{"formula": "Ba3SrSb2O9", "sg": "P-1, triclinic", "xc": "hybrid DFT (HSE06)", "calculated energy gap [eV]": 5.13}
{"formula": "iron germanide (Fe5Ge)", "sg": "P-3m1, trigonal", "xc": "DFT (r2SCAN)", "ρ [g/cm^3]": 8.14, "energy above the convex hull of competing phases [meV atom⁻¹]": 7, "crystal binding energy relative to isolated atoms [eV atom⁻¹]": 4.59, "total DOS at the Fermi energy [per eV per atom]": 0.59}
{"formula": "CdZnSn2As4", "sg": "I-4", "xc": "r2SCAN+rVV10", "elongation of the Wulff shape": 1.053, "flatness of the equilibrium crystal shape": 1, "percentage of total facet area from the dominant form in the equilibrium morphology [%]": 25, "weighted surface energy of the Wulff shape [J/m^2]": 0.77, "formation energy of a 5-nanometer particle [eV atom⁻¹]": -0.052, "Wulff shape sphericity Ψ": 0.97}
{"formula": "Nb6IrAu intermetallic", "sg": "Pm-3, cubic", "case": "(2 0 1) surface", "xc": "DFT (r2SCAN)", "work function Φ [eV]": 4.06}
{"formula": "wurtz-stannite Cu2MgSiS4", "xc": "hybrid DFT (HSE06)", "atomic volume [A^3/atom]": 19.0, "expt.": "volume 18.83 Å³/atom (293 K, diffraction)"}
{"formula": "Ga2GeSe", "sg": "I-42d, tetragonal", "xc": "DFT (r2SCAN)", "enthalpy of formation [eV atom⁻¹]": -0.35}
{"formula": "calcium iridium oxide (Ca4IrO6)", "sg": "R-3c, rhombohedral", "xc": "DFT (r2SCAN)", "elongation of the Wulff shape": 1.528, "flatness of the equilibrium crystal shape": 1, "percentage of total facet area from the dominant form in the equilibrium morphology [%]": 50, "weighted surface energy of the Wulff shape [J/m^2]": 1.14, "formation energy of a 5-nanometer particle [eV atom⁻¹]": -2.479, "Wulff shape sphericity Ψ": 0.93}
{"formula": "HgCdTeS", "sg": "Pmc21, orthorhombic", "case": "neutral Cd monovacancy, Cd-rich regime", "xc": "r2SCAN+rVV10", "formation enthalpy [eV]": 2.40}
{"formula": "Ti3ReRh2 intermetallic", "sg": "P4/mmm, tetragonal", "xc": "RPBE", "remark": "−1.04 eV on another face", "DFT (RPBE) adsorption energy for H* [eV]": -0.494}
{"formula": "Sc2AsS", "sg": "P63/mmc", "xc": "DFT (r2SCAN)", "atomic volume [A^3/atom]": 19.3}
{"formula": "Bi2SbTe3", "sg": "P-3m1, trigonal", "xc": "HSE06 with spin-orbit coupling", "Eg(HSE06) − Eg(HSE06+SOC) [eV]": 0.00}
{"formula": "Ag16SnSi7S24", "sg": "P1, triclinic", "xc": "r2SCANh", "calculated energy gap [eV]": 2.29}
{"formula": "Li", "sg": "Fm-3m", "case": "no spin", "xc": "DFT (r2SCAN)", "enthalpy of formation [eV atom⁻¹]": 0.00}
{"formula": "copper germanide (Cu13Ge2)", "sg": "P-1, triclinic", "case": "(0 3 1) surface", "xc": "DFT (r2SCAN)", "surface energy [J/m^2]": 1.24}
{"formula": "indium sulfide (In2S3)", "sg": "R-3m, rhombohedral", "case": "(0001) surface", "xc": "r2SCAN+rVV10", "surface energy [J/m^2]": 0.14}
{"formula": "M-YTaO4", "sg": "C2/c", "xc": "DFT (r2SCAN)", "r2SCAN-calculated ε_inf": 4.30}
{"formula": "Sr15CaGe16O48", "sg": "Fm-3m", "xc": "r2SCANh", "atomic volume [A^3/atom]": 10.8}
{"formula": "CaCrF6", "sg": "R-3", "xc": "r2SCAN+U", "remark": "the magnetic order is undecided", "magnetization M [μB/atom]": 0.25}
{"formula": "RhSbSe", "sg": "P213, cubic", "xc": "hybrid DFT (HSE06)", "calculated minimum direct band gap [eV]": 1.53, "calculated E_gap with SO coupling [eV]": 1.14}
{"formula": "lutetium nickel silicide (LuNiSi2)", "sg": "Cmcm, orthorhombic", "case": "(1 1 1) surface, without spin polarization", "xc": "DFT (r2SCAN)", "work function Φ [eV]": 4.04}
{"formula": "Hf3V2Ga6 intermetallic", "sg": "Pmmn, orthorhombic", "case": "(1 0 2) surface", "xc": "DFT (r2SCAN)", "surface energy [J/m^2]": 1.76}
{"formula": "hafnium titanium carbide (HfTi5C5)", "sg": "C2/m, monoclinic", "xc": "DFT (r2SCAN)", "enthalpy of formation [eV atom⁻¹]": -0.92}
{"formula": "scheelite-type CaZnF4", "xc": "an estimate of Ce³⁺'s light (r2SCAN+U ΔSCF and a learned potential's force constants)", "estimated Stokes shift of the Ce³⁺ emission [eV]": 0.17, "estimated bandwidth of each component of the Ce³⁺ emission doublet at 300 K [meV]": 165}
{"formula": "1T-SiTe2", "sg": "P-3m1", "xc": "vdW-DF3-opt2", "calculated energy gap [eV]": 0.00}